{"formula": "Ba3HfO5", "sg": "I4/mcm", "xc": "hybrid DFT (HSE06)", "calculated smallest valence-to-conduction band separation at the same k-point [eV]": 4.19, "theoretical density [g/cm^3]": 6.62, "E_hull (compound itself excluded from the hull) [meV atom⁻¹]": 149}
{"formula": "TiNi2Hg3", "sg": "Fd-3m, No. 227", "case": "elements: metals", "xc": "DFT (r2SCAN)", "ΔE for the lowest-energy site swap of two unlike atoms [eV]": 1.31}
{"formula": "NaO2", "sg": "Cmcm, No. 63", "xc": "DFT (r2SCAN)", "formation energy [eV/atom]": -0.87, "expt.": "NaO2 (Fm-3m): formation enthalpy = -260.7 kJ/mol (298 K)"}
{"formula": "La4O4SeS2", "sg": "Amm2", "case": "(001) surface", "xc": "DFT (r2SCAN)", "surface energy γ [J/m2]": 0.87}
{"formula": "BaMg3Al2Si2O10F2", "sg": "P-1, No. 2", "xc": "DFT (r2SCAN)", "average surface energy γ_avg of the Wulff particle [J/m2]": 0.94, "largest {hkl} Wulff area fraction [%]": 48, "degree of flatness of the equilibrium particle shape": 2.17, "elongation of the crystal's equilibrium form": 1.01, "ECS sphericity": 0.78, "E_f of a 5 nm nanoparticle [eV/atom]": -3.235}
{"formula": "Al4GeSiTe2", "sg": "I-42m, No. 121", "xc": "HSE06+D3", "atomic volume [Å^3/atom]": 25.5}
{"formula": "CdZn3O4", "sg": "Cm", "xc": "r²SCAN+rVV10", "theoretical density [g/cm^3]": 6.09, "E_hull (compound itself excluded from the hull) [meV atom⁻¹]": 37, "cohesive energy [eV/atom]": 3.74}
{"formula": "KNbTe2", "sg": "R3m, No. 160", "xc": "r²SCAN+rVV10", "atomic volume [Å^3/atom]": 27.9}
{"formula": "NaBiS2", "sg": "Fd-3m, No. 227", "xc": "DFT (r2SCAN)", "theoretical density [g/cm^3]": 5.16, "E_hull (compound itself excluded from the hull) [meV atom⁻¹]": -94, "cohesive energy [eV/atom]": 3.19}
{"formula": "TlInCl2", "sg": "Fm-3m, No. 225", "case": "(321)-oriented surface", "xc": "r²SCAN+rVV10", "surface energy γ [J/m2]": 0.28}
{"formula": "Mg7Hg24RhSe32", "sg": "P-43m, No. 215", "xc": "r²SCAN+rVV10", "atomic volume [Å^3/atom]": 28.1}
{"formula": "rock-salt MgSe", "sg": "Fm-3m", "xc": "r²SCAN+rVV10", "bulk modulus K [GPa]": 68, "expt.": "bulk modulus = 62.8 GPa (powder, energy-dispersive X-ray diffraction under pressure)"}
{"formula": "AgRh2F7", "sg": "Imma", "case": "(010) surface", "xc": "DFT (r2SCAN)", "work function Φ [eV]": 7.09}
{"formula": "GeAs2O7", "sg": "Pnn2, No. 34", "xc": "r²SCAN+rVV10", "formation energy [eV/atom]": -1.40}
{"formula": "D022 HfGa3", "sg": "I4/mmm", "case": "(112) surface", "xc": "DFT (r2SCAN)", "remark": "on (112), next to Ga and Hf", "r2SCAN energy of NH3 fragments coadsorbed on neighboring sites [eV]": -0.86}
{"formula": "In2AlAs3", "sg": "Cmc21", "xc": "r²SCAN+rVV10", "magnetic moment per atom [μB per atom]": 0.00}
{"formula": "Na7Cu2Ag2TlAs4", "sg": "P1, No. 1", "case": "neutral missing Ag atom (VAg), at the Ag-rich extreme", "xc": "r²SCAN+rVV10", "E_form [eV]": 0.89}
{"formula": "Eu3ClF6", "sg": "P63/m, No. 176", "xc": "DFT (r2SCAN)", "formation energy [eV/atom]": -4.03}
{"formula": "InGaN2", "sg": "Pmc21, No. 26", "xc": "DFT (r2SCAN)", "magnetic moment per atom [μB per atom]": 0.00}
{"formula": "GaAlSb2", "sg": "Pmm2, No. 25", "xc": "DFT (r2SCAN)", "theoretical density [g/cm^3]": 4.84, "E_hull (compound itself excluded from the hull) [meV atom⁻¹]": 1, "cohesive energy [eV/atom]": 3.12}
{"formula": "Cu16Zn7PdSi8Te16S16", "sg": "P2", "xc": "r²SCANh", "magnetic moment per atom [μB per atom]": 0.00}
{"formula": "Zr2RuPd2", "sg": "I4/mmm", "case": "(105) surface", "xc": "DFT (r2SCAN)", "work function Φ [eV]": 4.11}
{"formula": "HgCd3O4", "sg": "I-42m, No. 121", "xc": "r²SCANh", "formation energy [eV/atom]": -0.91}
{"formula": "Ge2SeS", "sg": "R3m, No. 160", "xc": "G0W0 from r²SCAN (with r²SCAN's spin-orbit coupling added)", "calculated direct bandgap Eg,dir (G0W0 with SOC) [eV]": 0.69, "calculated G0W0+SOC direct–fundamental gap difference [eV]": 0.11}
{"formula": "Ta2Mo3Te10", "sg": "C2/m, No. 12", "xc": "hybrid DFT (HSE06)", "calculated electronic band gap [eV]": 0.00}
{"formula": "Sb4TeSe5", "sg": "Cm, No. 8", "xc": "r²SCAN+rVV10", "theoretical density [g/cm^3]": 5.80, "E_hull (compound itself excluded from the hull) [meV atom⁻¹]": 17, "cohesive energy [eV/atom]": 2.95}
{"formula": "In(SeO4)(OH)", "sg": "P-1, No. 2", "xc": "HSE06+D3", "calculated electronic band gap [eV]": 4.86}
{"formula": "CuCrO4", "sg": "Cmcm, No. 63", "case": "(010)-oriented surface", "xc": "r²SCAN+U", "surface energy γ [J/m2]": 0.28}
{"formula": "Mg22SnTe24", "sg": "Amm2", "xc": "r²SCAN+rVV10", "formation energy [eV/atom]": -0.96}
{"formula": "ReAu5Bi6Sb6", "sg": "P-3", "xc": "DFT (r2SCAN)", "bulk modulus K [GPa]": 76}
{"formula": "Mg2NbN3", "sg": "C2/m, No. 12", "xc": "DFT (r2SCAN)", "theoretical density [g/cm^3]": 4.88, "E_hull (compound itself excluded from the hull) [meV atom⁻¹]": 17, "cohesive energy [eV/atom]": 5.26}
{"formula": "CaAl2C2", "sg": "P-3m1", "xc": "DD-r²SCANH", "calculated electronic band gap [eV]": 1.80}